Q: What does GGA-PBEsol give for a Ta substitutional on Nb (Ta_{Nb}) (next to 1 C and 5 N) in Nb3CN2 in I4/mmm (6.67% Ta doping) (remark: doubtful: the cells may differ in a second way, such as a distortion that only some of them made, so their differences needn't come from the stated change)?
A: The a-axis length is 3.120 Å, the c-axis lattice parameter is 13.18 Å, the mean dopant–neighbour distance over the 6 closest atoms is 2.151 Å and the change in average atomic volume is 0.158 %.

Q: What does GGA-PBE give for a neutral Ti-site vacancy (V_{Ti}) in TiTaC2 in R-3m (32-atom simulation cell)?
A: The DOS near EF (about ±0.4 eV) is 0.256 states/eV per atom.

Q: What does GGA-PBE give for BaPtSb3 in Fmm2?
A: The DOS near EF (about ±0.4 eV) is 0.489 states/eV per atom.

Task: estimate the optB88-vdW result for the (10-10) surface of AuCuSn2 in P-3m1 (7.3 Å film).
Answer: calculated VBM–CBM gap 0.00 eV

Q: What does MACE-MPA-0+D3(BJ) (machine-learned potential) give for the (100) surface plane of InGa2PAs2 in Imm2 (6.1 Å thick layer)?
A: The surface energy per unit area is 0.80 J m⁻².

Task: estimate the GGA-PBEsol result for the (111) surface plane of L12 Pd3Fe (4.4 Å thick layer).
Answer: DOS near EF (about ±0.2 eV) 1.028 states/eV per atom, DOS spin polarization near EF -56.04 % and max. atomic spin moment ms 3.280 Bohr magnetons

Task: estimate the WC result for zinc-blende GaP in F-43m.
Answer: V/N 20.6 Å³ per atom
As measured, it has a volume of 20.24 Å³/atom (diffraction).

Q: What does PBE+D3(BJ) give for a 2D slab of ScInNb2S4Se4 in Cm (1-layer)?
A: The cleavage energy Ecl is 0.44 J m⁻².